Calculated properties

| Formula | Symmetry | System | measured | Method | Result |
|---|---|---|---|---|---|
| rutile GeO2 | P42/mnm | - | formation enthalpy = -580.1 kJ/mol (298.15 K) | HSE06 hybrid DFT | formation energy -1.70 eV/atom |
| tetragonal ordered Ge₀.₅Si₀.₅C | P-4m2 | - | - | HSE06 hybrid DFT | computed least direct gap 2.64 eV; computed band gap with spin-orbit coupling 2.27 eV |
| Cd3Sn | I4/mmm | - | - | r2SCAN+rVV10 | volume 22.8 Å³/atom |
| cubic Ag₃VS₄ | P-43m | - | - | G0W0@r2SCAN | lifetime of electrons 15 eV above the conduction bottom by G0W0 0.58 fs |
| cinnabar mercuric telluride | - | temperature: 300, bands: hse06, carriers: holes, doping: 19 | - | strained cells' levels (r2SCAN, without spin-orbit coupling) | holes' deformation potential 2.0 eV |
| hexagonal Lu₂TlC | P6₃/mmc | - | - | r2SCAN meta-GGA | density 11.20 g/cm³; energy above competing phases -15 meV/atom; cohesive energy 5.15 eV/atom; states at Fermi level 0.38 per eV per atom |
| monoclinic TiTa₂Nb₃Sn₂ | C2 | - | - | r2SCAN meta-GGA | shear modulus 32 GPa; Young's modulus 91 GPa |
| monoclinic AsTeSe₄ | C2/m | - | - | r2SCAN+rVV10 | spin polarisation of the current, negative for the minority spin 0.00 %; root-mean-square Fermi velocity 4.93 10⁵ m/s; lowest plasma frequency of any direction 2.94 eV; resistivity times mean free path 22.5 10⁻¹⁶ Ω m²; resistivity times mean free path, along the best axis 20.0 10⁻¹⁶ Ω m²; resistivity times mean free path, along the worst axis 27.1 10⁻¹⁶ Ω m² |